DFT results

Formula	Symmetry	Functional	Remark	Result	lab value
Mn3Fe(PO4)4	Cm	DFT-HSE06	-	largest absolute integrated magnetization in any Fe atomic sphere 4.03 μB; largest absolute integrated magnetization in any Mn atomic sphere 3.29 μB	-
SrCo3O(PO4)3	P21/m	DFT-HSE06	-	largest absolute integrated magnetization in any Co atomic sphere 3.05 μB; largest absolute integrated magnetization in any O atomic sphere 0.19 μB	-
monoclinic C7H9CuMo3N5O10	P21/m, No. 11	DFT-HSE06	-	largest absolute integrated magnetization in any Cu atomic sphere 0.76 μB	-
monoclinic DyCu(TeO3)2Cl	P21/c, No. 14	DFT-HSE06	4f moments left out	largest absolute integrated magnetization in any Cu atomic sphere 0.75 μB	-
RbGe2VCl8	P-1	DFT-HSE06	-	largest absolute integrated magnetization in any V atomic sphere 1.73 μB	-
hexagonal CoNb3Te8	P-6m2, No. 187	DFT-HSE06	-	largest absolute integrated magnetization in any Co atomic sphere 0.76 μB; largest absolute integrated magnetization in any Nb atomic sphere 0.70 μB; largest absolute integrated magnetization in any Te atomic sphere 0.14 μB	-
trigonal Sr3CuFe2O9	P-3m1, No. 164	DFT-HSE06	-	largest absolute integrated magnetization in any Fe atomic sphere 3.34 μB; largest absolute integrated magnetization in any Cu atomic sphere 0.82 μB; largest absolute integrated magnetization in any O atomic sphere 0.12 μB	-
rhombohedral NiGa2O4 (nickel gallium oxide)	R3m, No. 160	DFT-HSE06	-	largest absolute integrated magnetization in any Ni atomic sphere 1.69 μB	-
LiFeCr4O8	F-43m	DFT-HSE06	-	largest absolute integrated magnetization in any Fe atomic sphere 3.87 μB; largest absolute integrated magnetization in any Cr atomic sphere 2.42 μB; largest absolute integrated magnetization in any O atomic sphere 0.13 μB	LiFeCr4O8 (tetragonal, conical magnetic state, I-4m2): ordered moment 4.2 μB (powder, for Fe, neutron diffraction)
monoclinic Cs2KCu2Br6	C2/m, No. 12	DFT-HSE06	-	largest absolute integrated magnetization in any Cu atomic sphere 0.30 μB	-
KV2Br6	C2/m	DFT-HSE06	-	largest absolute integrated magnetization in any V atomic sphere 2.53 μB	-
monoclinic Tl2MnBr4	P21/m, No. 11	DFT-HSE06	-	largest absolute integrated magnetization in any Mn atomic sphere 4.39 μB	-
trigonal Pb3Mn5V2O16	P-3m1, No. 164	DFT-HSE06	-	largest absolute integrated magnetization in any Mn atomic sphere 4.12 μB	-
monoclinic KFeAlF6	C2/c, No. 15	DFT-HSE06	-	largest absolute integrated magnetization in any Fe atomic sphere 3.51 μB	-
triclinic Cu4O(AsO4)2	P-1, No. 2	DFT-HSE06	-	largest absolute integrated magnetization in any Cu atomic sphere 0.77 μB; largest absolute integrated magnetization in any O atomic sphere 0.18 μB	-
NiBrF2	R-3m	DFT-HSE06	-	largest absolute integrated magnetization in any Ni atomic sphere 1.76 μB; largest absolute integrated magnetization in any Br atomic sphere 0.16 μB; largest absolute integrated magnetization in any F atomic sphere 0.10 μB	-
monoclinic CsCr(PO4)2	C2/m, No. 12	DFT-HSE06	-	largest absolute integrated magnetization in any Cr atomic sphere 1.31 μB	-
triclinic MgFeV(P2O7)2	P1, No. 1	DFT-HSE06	-	largest absolute integrated magnetization in any Fe atomic sphere 3.99 μB; largest absolute integrated magnetization in any V atomic sphere 1.55 μB; largest absolute integrated magnetization in any O atomic sphere 0.11 μB	-
AgCu2IrCl8	P-1	DFT-HSE06	-	largest absolute integrated magnetization in any Cu atomic sphere 0.60 μB	-
triclinic C18H22CuN4O6	P-1, No. 2	DFT-HSE06	-	largest absolute integrated magnetization in any Cu atomic sphere 0.71 μB	-
krautite MnHAsO4·H2O	-	DFT-HSE06	-	largest absolute integrated magnetization in any Mn atomic sphere 4.27 μB	-
monoclinic K2AgMnBr6	C2/m, No. 12	DFT-HSE06	-	largest absolute integrated magnetization in any Mn atomic sphere 4.29 μB; largest absolute integrated magnetization in any Ag atomic sphere 0.15 μB	-
triclinic NbV2O6	P1, No. 1	DFT-HSE06	-	largest absolute integrated magnetization in any V atomic sphere 1.48 μB	-
monoclinic Yb2Be2NiSi2O10	P21/c, No. 14	DFT-HSE06	-	largest absolute integrated magnetization in any Ni atomic sphere 1.71 μB; largest absolute integrated magnetization in any Yb atomic sphere 0.99 μB	-